Computed values

With PET-OMat-S (machine-learned potential), we obtain for Ti3Te2Se in R32 a lowest zone-center optical phonon frequency (negative if imaginary) of 112.5 1/cm.
With DFT-PBEsol, we obtain for ordered Sc0.25In0.5Ga0.25N in C2/m (-1.5% (010) biaxial strain) a strain energy Es of 6.408 meV atom⁻¹ and a mean in-plane stress σ∥ (positive = tensile) of -6.089 GPa.
Calculations on SnGaYAg in Pmmm with r2SCAN+rVV10 yield an atomic volume of 21.1 Å³/atom.
Calculations on ScYCs2S4 in P-3m1 with evGW@r2SCAN yield a theoretical energy gap of 4.06 eV.
Calculations on BaCu2As2 in P4/nmm (+2.4% shear strain between [001] and [100]) with DFT-r2SCAN yield a theoretical energy gap of 0.00 eV.
Calculations on VCdAg2Te4 in I-42m (under uniaxial strain of -0.5% in the [001] direction) with DFT-PBEsol (remark: without LO-TO splitting) yield a highest phonon wavenumber at q = 0 (without LO–TO splitting) of 274 1/cm.
Calculations on PtScP in F-43m with WC yield an atomic volume of 17.8 Å³/atom.
Calculations on N in C2/c (+1% uniaxial strain along [001]) with rev-vdW-DF2 (remark: doubtful) yield an atomic volume of 21.2 Å³/atom.
Calculations on MgSrS4 in I222 with DFT-HSE06 yield a theoretical energy gap of 2.68 eV.
With DFT-HSE06, we obtain for AlNaSe2 in C2/c (-1.6% (001) biaxial strain) an atomic volume of 25.0 Å³/atom.
With DFT-HSE06, we obtain for Sc4La3BiO12 in P1 (-1% biaxial strain in the (001) plane) a theoretical energy gap of 4.63 eV.
Calculations on ordered Cd0.25Hg0.75SbAs in R3m with DFT-HSE06 yield a theoretical energy gap of 0.00 eV.
With DFT-HSE06, we obtain for Zr2Hf in P6/mmm (-1% (0001) biaxial strain) an atomic volume of 22.4 Å³/atom.
In the lab, unstrained CdS (P63mc) shows a volume of 25.12 Å³/atom (diffraction). With DFT-PBEsol, we obtain for wurtzite cadmium(II) sulfide in P6_3mc (under uniaxial strain of +2% in the [11-20] direction) an atomic volume of 24.9 Å³/atom.
Calculations on ordered Sn0.5Si0.375Ge0.125 in Cm with DFT-r2SCAN yield a mass per unit volume of 4.763 g/cm3, an average nearest-neighbor distance of 2.500 Å, a lattice parameter a of 15.87 Å, a unit-cell edge length b of 4.253 Å, a lattice parameter c of 7.364 Å and a cell angle beta (conventional cell) of 117.6 °.
Experiment gives unstrained NiZr2 (I4/mcm) a band gap of 0 eV (a metal, no gap). With DFT-PBEsol, we obtain for C16 NiZr2 in I4/mcm (under uniaxial strain of +0.75% in the [110] direction) a theoretical energy gap of 0.00 eV.
With DFT-r2SCAN, we obtain for vanadium diantimonide (VSb2) in I4/mcm (under biaxial strain of -3% in the (110) plane, other dimensions fixed) a lowest zone-center optical phonon frequency (negative if imaginary) of 121.8 1/cm.
With DFT-HSE06, we obtain for LiNiRhSc in F-43m (remark: without LO-TO splitting) a highest phonon wavenumber at q = 0 (without LO–TO splitting) of 411 1/cm.
Calculations on CuRu4Nb3 in I4/mmm (under biaxial strain of -3.6% in the (001) plane, other dimensions fixed) with DFT-HSE06 yield a density of states within about 0.2 eV of the Fermi energy of 0.208 states/eV per atom.
With HISS, we obtain for LaYMn2Ru2P4 in C222 an atomic volume of 15.4 Å³/atom.
Calculations on Ge3SSeTe in Cm with DFT-PBEsol yield a lattice parameter a of 7.091 Å, a unit-cell edge length b of 3.961 Å, a lattice parameter c of 9.629 Å, a mass per unit volume of 5.607 g/cm3, an average nearest-neighbor distance of 2.613 Å and a Ge–neighbour distance averaged over the 3 closest atoms of 2.669 Å.
Calculations on Au3Sn in Pmmn with DFT-HSE06 yield an atomic volume of 19.1 Å³/atom.
Calculations on InAl5As3P3 in P3m1 (-1% biaxial strain in the (0001) plane) with r2SCAN+D3(BJ) yield an atomic volume of 21.9 Å³/atom.
Experiment gives unstrained Ta2C (P-3m1) a band gap of 0 eV (a metal, no gap). With DFT-HSE06, we obtain for anti-CdI2-type ditantalum carbide (+1.6% (11-20) biaxial strain) a theoretical energy gap of 0.00 eV.